Compound, Symmetry, System, Functional, Remark, Result, measured
rhombohedral Li₂NbO₆V, No. 148, -, SevenNet-0 (machine-learned potential), -, incompressibility 126 GPa, -
LuTaO4, P-4m2, -, MACE-MPA-0 (machine-learned potential), -, cell volume per atom 11 Å³/atom, LuTaO4 (P2/c): volume = 11.92 Å³/atom (diffraction)
YSi2, P6/mmm, -, PBEsol, -, cell volume per atom 19 Å³/atom, volume = 17.71 Å³/atom (diffraction)
ClNa, -, -, PBE, -, cell volume per atom 23 Å³/atom, volume = 22.43 Å³/atom (diffraction)
orthorhombic As₅Ga₃In₃P, No. 25, +1.5% strain applied along the [001] axis, r2SCAN, -, maximum first-shell bond length around gallium 2.496 Å; mean transverse normal strain -0.491 %, -
W2MoReS8, P-6m2, -, HSE03, -, maximum site-projected spin moment 0.670 μ_B, -
monoclinic CoCuGeSi, No. 6, -, r2SCAN, doubtful: it includes the strain energy of another functional's geometry, ΔH_f -0.1 eV atom⁻¹, -
PbSi2C2Sn, P3m1, -, rev-vdW-DF2, -, crystal density 6.666 g cm⁻³; average nearest-neighbor distance ⟨d_NN⟩ 2.121 Å; lattice constant a 3.156 Å; c 11.73 Å; mean distance between the Pb site and its first-shell neighbors 2.814 Å, -